Computed values

HSE06 predicts that C16 Zr2Ni (I4/mcm) has a cell volume per atom of 18.3 Å³ per atom. Experimentally, Zr2Ni (I4/mcm) has a volume of 18.32 Å³/atom (diffraction).
PET-OMAD-S (machine-learned potential) gives Ir2PdZn4 (I4/mmm) a cell volume per atom of 14.8 Å³ per atom.
HISS gives L12 Mg3In (Pm-3m) a cell volume per atom of 22.6 Å³ per atom.
PBEsol gives 8H-zinc sulfide (-2.4% biaxial strain parallel to (10-10)) a cell volume per atom of 18.7 Å³ per atom. In the lab, unstrained ZnS (8-layer polytype, P63mc) shows a volume of 19.71 Å³/atom (diffraction).
SevenNet-l3i5 (machine-learned potential) predicts that ordered Mg0.5Hg0.5Te (Pmn2_1) has a cell volume per atom of 33.0 Å³ per atom.
r2SCAN gives InBN2 (P-4m2) a cell volume per atom of 10.0 Å³ per atom.
r2SCAN gives Cs3Rb3ZnHg2Te3 (Imm2) a cell volume per atom of 42.9 Å³ per atom.
PBEsol gives In4GaPSb4 (R3m) a cell volume per atom of 31.5 Å³ per atom.
r2SCAN predicts that CsKPdCl4 (Pmmm) has a cell volume per atom of 33.4 Å³ per atom.
WC predicts that aluminum (Al) (-3.6% strain applied along the [111] axis) (remark: doubtful: the k-mesh, or the interpolation on it, may be too coarse) has a cell volume per atom of 15.9 Å³ per atom. Measurements on unstrained Al (Fm-3m) find a volume of 16.60 Å³/atom (diffraction).
HSE06 predicts that SrMgS2O8 (R-3) has a cell volume per atom of 12.0 Å³ per atom.
CHGNet 0.3.0 (machine-learned potential) gives Sr4MnCuO6 (C2/m) a cell volume per atom of 15.2 Å³ per atom.
PET-MAD-S 1.6 (machine-learned potential) gives Zr3N2 (R-3m) (at 4.5 GPa) a cell volume per atom of 14.5 Å³ per atom.
PET-OMat-S (machine-learned potential) predicts that ordered Sr0.5Ca0.5O (R-3m) has a cell volume per atom of 15.9 Å³ per atom.
PET-MAD-S 1.6 (machine-learned potential) predicts that GaAlBNAs2 (Cm) has a cell volume per atom of 15.8 Å³ per atom.
r2SCAN+SOC predicts that Mo3N (P6322) has a cell volume per atom of 13.1 Å³ per atom.